HfRhPtMg (#119) by HSE06 hybrid DFT -> cell volume per atom 16.3 A^3/atom
lead diselenide (#140) by r2SCAN meta-GGA -> cell volume per atom 27.3 A^3/atom
Ca3Zn2Ga (#123) by r2SCAN meta-GGA -> cell volume per atom 24.3 A^3/atom
hafnium indium carbide MAX phase (#194), under 12 GPa pressure by HSE06 hybrid DFT -> cell volume per atom 16.4 A^3/atom
Mg2La2Pd (I4/mmm), +3% biaxial strain in the (001) plane by r2SCAN meta-GGA -> cell volume per atom 28.1 A^3/atom
SnPbGe4S2Te4 (#8) by MACE-MPA-0 (machine-learned potential) -> cell volume per atom 28.2 A^3/atom
HgI (Cmme) by optB88-vdW -> cell volume per atom 39.9 A^3/atom; vs lab value: HgI (I4/mmm): volume = 34.92 Å³/atom (150 K, diffraction)
ordered Hf0.5Zr0.5O2 (#31) by r2SCAN meta-GGA -> cell volume per atom 9.9 A^3/atom